* TaAu3 [P4/mmm]: r²SCAN root-mean-square Fermi speed ⟨v_F²⟩^(1/2) 7.47 10⁵ m/s, a-axis plasma frequency 7.16 eV, ω_p,b 7.16 eV, plasma frequency along the c axis 5.15 eV
* Zn₄OTe₃ [P-43m, No. 215]: HSE lattice thermal conductivity along the most conductive direction at 300 K from the Boltzmann transport equation with HSE06 3.06 W/(m·K)
* ZnMnTeO₆ [P-31c, No. 163]: r2SCAN+U largest atomic magnetic moment 2.59 Bohr magnetons, magnetic polarization J 0.00 T, energy of the lowest non-ferromagnetic order relative to the ferromagnetic state -2 meV per magnetic atom
* Sc₆WO₁₂ [R-3, No. 148]: r²SCAN calculated E_g 3.63 eV
* Nb4H3Se2S6 [P63/mmc], start: r²SCAN: G0W0@r2SCAN Z(E_F) from r2SCAN-based G0W0 0.694, G0W0 band narrowing at the Fermi level (r2SCAN starting point) -17 %, r2SCAN+G0W0 occupied QP bandwidth 5.81 eV
* Sr₅Mn₅O₁₃ [P4/m, No. 83]: r2SCAN+U (remark: without scattering by spins) κ_ph,a (300 K, r2SCAN+U BTE) 3.54 W/(m·K), lattice thermal conductivity along the b axis at 300 K (BTE, r2SCAN+U) 3.54 W/(m·K), c-axis lattice thermal conductivity at 300 K from the Boltzmann transport equation with r2SCAN+U 5.09 W/(m·K), phonon thermal conductivity κ_ph in the direction where it is highest, from the Boltzmann equation with r2SCAN+U at 300 K 5.09 W/(m·K), directionally averaged isotopically pure lattice thermal conductivity κ_lat at 300 K from the Boltzmann transport equation with r²SCAN+U 4.08 W/(m·K)
* Al₈SbAs₇ [F-43m, No. 216]: r²SCAN net spin moment 0.00 μ_B/atom
* UIr3 [Pm-3m]: r²SCAN (remark: the magnetic order is undecided) net spin moment 0.13 μ_B/atom
* rubidium zinc chloride (Rb₂ZnCl₄) [Pnma, No. 62]: r²SCAN net spin moment 0.00 μ_B/atom
* Na₄IrO₄ [I4/m, No. 87]: r²SCAN mass density 4.87 g/cc, formation energy ΔE_cp relative to the most competing phases -36 meV/atom, cohesive energy per atom 3.97 eV per atom
* (113)-oriented Ca₂Zn₇Ga surface [Amm2, No. 38]: r²SCAN E_surf 0.97 J/m^2
* Ti4ZnBi2 [I4/mcm]: r²SCAN compression modulus 79 GPa
* Ba2W2N5 [C2/m]: HSE formation energy from the elements -0.73 eV per atom
* Ag₂CuAsSe₄ [I-4, No. 82]: Boltzmann equation in r2SCAN mean fractional phonon linewidth at T = 300 K from r²SCAN Boltzmann transport calculations 11.06 %
* Ca₂Sc₂Sn₂O [I4/mmm, No. 139]: r2SCAN+rVV10 formation energy from the elements -1.59 eV per atom
* Ce2CoSi2 [C2/m], (20-1) surface: r²SCAN work function 2.87 eV
* hexagonal FeGe [P6/mmm]: r2SCAN+rVV10 mass density 7.38 g/cc, formation energy ΔE_cp relative to the most competing phases 51 meV/atom, cohesive energy per atom 4.51 eV per atom, electronic density of states at the Fermi level N(E_F) 0.66 per eV per atom
* CdIn₂GeN₄ [I-42m, No. 121]: r²SCAN average volume per atom 14.3 Å³/atom
* (001)-oriented Ti₃GaN surface [Cmcm, No. 63]: r²SCAN E_surf 2.25 J/m^2
* MgZnTi₂O₆ [R3, No. 146]: r²SCAN average volume per atom 10.3 Å³/atom
* Nd₂CoOs₃ [R-3m, No. 166]: r2SCAN+DMFT at 600 K with a fixed double counting, paramagnetic, with an assumed rate for phonons (remark: with mostly assumed scattering) ρ_DMFT(600 K) 54 micro-ohm cm, DMFT Seebeck coefficient at 600 K -11.4 uV/K
* Sc₂CrC₃ [Pbam, No. 55]: r²SCAN compression modulus 178 GPa
* Pt₅TlP [P4/mmm, No. 123]: r²SCAN formation energy from the elements -0.29 eV per atom
* disilver dimolybdate (Ag₂Mo₂O₇) [P-1, No. 2]: HSE calculated smallest direct gap 3.07 eV [lab value: smallest direct gap = 2.71 eV (diffuse reflectance)]